Computed values

formula, symmetry, system, functional, remark, result, measured
Li2Ag4Ca3Mg3F18, P4/mmm, -, HSE06 hybrid DFT, -, calculated least direct gap 4.48 eV, -
Zn3In2GaAs3Te3, Pmm2, -, r2SCAN+rVV10, -, calculated band gap 0.84 eV, -
Cs2InGaF6, P1, -, r2SCAN meta-GGA, -, volume 20.7 Å³ per atom, -
spinel CdGa2O4, Fd-3m, -, DD-RSH-CAM with spin-orbit coupling, -, calculated excess of the least direct gap over the band gap by DD-RSH-CAM 0.07 eV, -
Ba2ZrNbO6, P-6m2, -, r2SCAN meta-GGA, -, net moment 0.00 μB per atom, -
Ta4Si2C3, P-3m1, -, r2SCAN meta-GGA, -, bulk modulus 247 GPa, -
Mn2Fe6AuN9, R-3m, -, r2SCAN meta-GGA, -, energy of formation -0.13 eV per atom, -
KSi18C18H12Br, P312, -, r2SCAN meta-GGA, -, shear modulus 35 GPa; Young's modulus 86 GPa, -
Sr3GaN3, P63/m, -, "a learned potential, on slabs that it relaxed and DFT didn't", -, "mean surface energy of the equilibrium shape, from slabs that a learned potential relaxed and DFT didn't 0.91 J/m²; share of the equilibrium shape on its main form of face, from slabs that a learned potential relaxed and DFT didn't 29 %; flatness of the equilibrium shape, from slabs that a learned potential relaxed and DFT didn't 1.39; elongation of the equilibrium shape, from slabs that a learned potential relaxed and DFT didn't 1; sphericity of the equilibrium shape, from slabs that a learned potential relaxed and DFT didn't 0.93", -
PNF2, Cmc21, -, r2SCAN+rVV10, -, energy of formation -1.96 eV per atom, -
ordered Hf0.5Ti0.5Fe, Fm-3m, -, r2SCAN meta-GGA, -, density 10.03 g/cm³; energy above competing phases 72 meV/atom; cohesive energy 5.23 eV/atom; states at Fermi level 0.16 per eV per atom, -
Mg2SnGeN4, I-4, -, r2SCAN meta-GGA, -, energy of formation -0.58 eV per atom, -
Pt4Br5F11, P1, -, r2SCAN+rVV10, -, density 6.67 g/cm³; energy above competing phases 19 meV/atom; cohesive energy 3.17 eV/atom, -
Sr3Cu2Mo4O16, P1, -, r2SCAN+U, -, energy of formation -2.25 eV per atom, -
Bi3O4I, Pna21, -, r2SCAN+rVV10, -, shear modulus 15 GPa; Young's modulus 40 GPa, -
Bi4GeTe4, P-3m1, -, rev-vdW-DF2, -, energy of formation -0.14 eV per atom, -
GdAg8CuHg14Ga8S32, P-4, -, r2SCAN meta-GGA, -, bulk modulus 61 GPa, -
Li2CaLuMgAlN4, P21/c, -, PBE0, -, energy of formation -1.10 eV per atom, -
ScCuSb, P63mc, -, DFT (PBEsol), -, bulk modulus 92 GPa, -
Ba2ZnS3, Pnma, Cu substituting for Zn, "the study of a defect (r2SCAN, against HSE06's band edges)", -, "defect's formation energy in mid-gap, under the growth that favours it -0.10 eV", -
Hf2TiO6, P212121, -, HSE06 hybrid DFT, -, net moment 0.00 μB per atom, -
AlTi15O32, Cm, -, r2SCAN+U, the magnetic order is undecided, net moment 0.02 μB per atom, -
BaNb2O6, P4, -, HSE06 hybrid DFT, -, calculated band gap 3.94 eV, "BaNb2O6 (C2221): band gap = 3.77 eV (powder, diffuse reflectance)"
ZnAl2GeAs4, I-42m, H at an interstitial site, "the study of a defect (r2SCAN+rVV10, against HSE06's band edges)", -, "defect's formation energy in mid-gap, under the growth that favours it 1.80 eV", -